r²SCAN predicts that neutral Sb on the Sn site in rock-salt tin antimonide in No. 225 (32-atom cell, Sb-rich) has a formation energy of 0.07 eV. GGA-PBE gives the (001) surface of Ta2VSi6 (tantalum vanadium silicide) in No. 21 (6.5 Å film) a workfunction of 4.11 eV. HSE06@PBE gives GaTaO4 in I-4m2 a calculated electronic band gap of 4.39 eV. When GaTaO4 (P2/c) is measured, the band gap is 4.61 eV (powder, diffuse reflectance). LDA predicts that a neutral missing Cu atom in Cu2GaAlO4 (copper gallium aluminum oxide) in No. 12 (under +2.4% of biaxial strain in the (10-10) plane, 32-atom cell, from the pure elements) (remark: doubtful: it includes the strain energy of another functional's geometry) has a formation energy of 1.58 eV. PBE+D3(BJ) gives an ultrathin sheet of WSSe in No. 164 (1 layer) (remark: doubtful) an E_vac − E_VBM of 5.77 eV. WC predicts that the (111) surface of Ta-Ag compound TaAg3 in No. 221 (7.2 Å film) has an average DOS within approximately ±0.2 eV of the Fermi level of 1.817 states/eV per atom. PET-MAD-S 1.6 (machine-learned potential) gives the (110) surface of ZnTe in F-43m (8.7 Å film) a surface energy of 0.35 J/m². Measurements on it find a surface energy of 0.56 J/m² ((110) face, fracture energy, fracture experiments). r²SCAN gives an ultrathin sheet of hexagonal CdH2O2 (1 layer) an E_vac − E_VBM of 4.64 eV. r²SCAN predicts that a neutral H interstitial defect in nickel monoboride (NiB) in No. 63 (24-atom cell, B-rich) (remark: doubtful: it includes the strain energy of another functional's geometry) has a formation energy of 1.44 eV. HSE06@PBE gives the (100) surface of beta-Ga2O3 in C2/m (17.9 Å film) an E_vac − E_VBM of 8.37 eV. GGA-PBEsol gives the (100) surface of silicon(IV) oxide (SiO2) in No. 4 (8.7 Å film) a surface energy of 1.08 J/m². Experiment gives SiO2 (phase not stated) a mean surface energy of 0.287 J/m² (surface free energy in vacuo). GGA-PBEsol predicts that the Ni-Pt-Ag-Cu compound NiPtAg6Cu8 in No. 6 has a volumetric mass density of 10.73 g/cm³, an average nearest-neighbor distance of 2.571 Å, a unit-cell parameter a of 4.667 Å, a b lattice parameter of 2.706 Å, a lattice parameter c of 17.34 Å and a lattice angle β of the conventional cell of 94.78 °.